First-principles data

Q: What does DFT-r2SCAN give for orthorhombic Sr₂CaAg (Pnma)?
A: The theoretical band gap is 0.00 eV.

Q: What does r²SCAN+rVV10 give for orthorhombic Zn₄Te₃Se (Pmm2)?
A: The theoretical band gap is 1.55 eV.

Q: What does G0W0 with spin-orbit coupling give for monoclinic Ba₂GeSe₄ (P2₁/m)?
A: The theoretical band gap is 2.89 eV.

Q: What does DFT-HSE06 give for InP3O9 (P-1)?
A: The theoretical band gap is 6.80 eV.
When InP3O9 (phase not stated) is measured, the band gap is 5.6 eV.

Q: What does DFT-PBEsol give for hexagonal LaCo₄B (P6/mmm)?
A: The theoretical band gap is 0.00 eV.

Task: estimate the DFT-HSE06 result for monoclinic BiAl(BO₃)₂ (C2).
Answer: theoretical band gap 5.54 eV

Q: What does DFT-HSE06 give for trigonal MgNi₂F₆ (P3̄1m)?
A: The theoretical band gap is 6.24 eV.

Task: estimate the DFT-HSE06 result for orthorhombic BiCd₂O₂(AsO₄) (Cmc2₁).
Answer: theoretical band gap 3.70 eV

Task: estimate the evGW0 result for B3 aluminum monophosphide.
Answer: theoretical band gap 2.74 eV
Measurements on it find a band gap of 2.45 eV (zincblende, 298 K, indirect).

Task: estimate the DD-r²SCANH with spin-orbit coupling result for triclinic Ba₄Au₇SbF₃₂ (P1).
Answer: theoretical band gap 6.14 eV

Task: estimate the an optimally tuned hybrid with spin-orbit coupling result for trigonal GeSiO₄ (P3₁21).
Answer: theoretical band gap 8.51 eV

Q: What does DFT-HSE06 give for tetragonal Zr₈Ge₇WO₃₂ (I4̄)?
A: The theoretical band gap is 2.16 eV.

Task: estimate the DFT-HSE06 result for cubic Ca₄As₂S (Fd3̄m).
Answer: theoretical band gap 1.48 eV

Task: estimate the DFT-HSE06 result for monoclinic SrSiN₂ (P2₁/c).
Answer: theoretical band gap 4.08 eV
In the lab, SrSiN2 (P21/c) shows an optical gap of 4.2 eV (roughly, at an unstated temperature).

Q: What does DFT-HSE06 give for Ba6PtTi5O18 (P3m1)?
A: The theoretical band gap is 3.48 eV.

Q: What does DFT-HSE06 give for monoclinic potassium bismuth double tungstate (KBiW₂O₈) (C2/c)?
A: The theoretical band gap is 3.90 eV.

Task: estimate the GW (G0W0 from r²SCAN) result for monoclinic gallium monotelluride (start: r²SCAN).
Answer: theoretical band gap 1.94 eV
Experiment gives it a band gap of 1.66 eV (298 K).

Task: estimate the DFT-r2SCAN result for In4AsP3 (P-43m).
Answer: theoretical band gap 0.78 eV

Q: What does GW (G0W0 from r²SCAN) give for hexagonal DyHI₂ (P6₃/mmc) (start: r²SCAN) (remark: 4f levels left out)?
A: The theoretical band gap is 4.44 eV.

Q: What does DFT-HSE06 give for orthorhombic Ca₅Sn₂As₆ (Pbam)?
A: The theoretical band gap is 0.80 eV.

Q: What does DFT-HSE06 give for Lu16TaV15O64 (I-4m2)?
A: The theoretical band gap is 4.53 eV.

Task: estimate the DFT-HSE06 result for monoclinic Sr₅ZnNb₃₆O₉₆ (Pm).
Answer: theoretical band gap 3.81 eV

Task: estimate the DFT-HSE06 result for (CS2)(S12) (R-3m).
Answer: theoretical band gap 3.34 eV

Task: estimate the GW (G0W0 from r²SCAN) result for monoclinic Li₅AlSi₂O₈ (C2).
Answer: theoretical band gap 8.36 eV